AsI3 (R-3), on the r2SCAN+rVV10 structure by G0W0 from r2SCAN, plus r2SCAN's shift by spin-orbit coupling => calculated smallest direct gap 2.95 eV
chalcopyrite ZnGeP2 (I-42d) by r2SCAN0 => calculated smallest direct gap 2.81 eV; vs experimental value: smallest direct gap = 2.37 eV (chalcopyrite, 298 K)
ferroelectric sodium nitrite by AM05 => calculated smallest direct gap 2.66 eV; vs experimental value: optical gap = 3.22 eV (77 K, optical absorption onset)
farringtonite Mg3(PO4)2 (P21/c) by PBE => calculated smallest direct gap 5.14 eV
nickel orthovanadate (Cmce) by r2SCAN => calculated smallest direct gap 2.14 eV; vs experimental value: band gap = 2.35 eV (Kagome staircase, commensurate antiferromagnetic state, single crystal, 1.6 K, optical absorption)
full-Heusler Ru2TiGe by HSEsol => calculated smallest direct gap 0.93 eV
orthorhombic silicon diselenide by revPBE (remark: it relaxed far from the starting structure) => calculated smallest direct gap 2.79 eV
hausmannite (trimanganese tetraoxide), at the r2SCAN+U geometry by HISS => calculated smallest direct gap 3.69 eV